- SrHgPBr (Pmm2), -1% uniaxial strain along [001]: PBE+D3 calculated electronic band gap 0.81 eV
- γ-CuI (F-43m): HSE06 calculated electronic band gap 2.56 eV; vs experiment: band gap = 3.0 eV
- TiMoN (I41md), +1.6% biaxial strain in the (001) plane: PBE calculated electronic band gap 0.00 eV
- Y3CdAlS7 (P63): PBE calculated electronic band gap 2.25 eV
- GeHfO4 (I-4m2, no. 119): HSE06@PBE calculated electronic band gap 4.25 eV
- CrSBr (Pmmn): rev-vdW-DF2 calculated electronic band gap 0.26 eV; vs experiment: optical gap = 1.34 eV (295 K, exciton resonance from polarised reflectance)
- Ge4Pb (I-4m2, no. 119), (001)-plane biaxial strain: +3.6%, cell clamped out of plane: r²SCAN calculated electronic band gap 0.00 eV
- wurtzite OZn: GW (G₀W₀@PBE) calculated electronic band gap 1.92 eV; vs experiment: band gap = 3.4 eV (0 K)
- ordered Mg0.25Cd0.75S0.75Se0.25 (Pm, no. 6): HSE06@PBE calculated electronic band gap 2.08 eV
- cubic K3Sb (Fm-3m, no. 225): PBE calculated electronic band gap 0.88 eV; vs experiment: band gap = 1.4 eV (cubic, p-type)
- Cd2MgSeTe2 (Cm, no. 8), uniaxial ε_[010] = +3%, ε⊥ = 0: HSE06@PBE calculated electronic band gap 1.75 eV
- ordered Sn0.5Ge0.5O (P4/nmm, no. 129): HSE06@PBE calculated electronic band gap 1.54 eV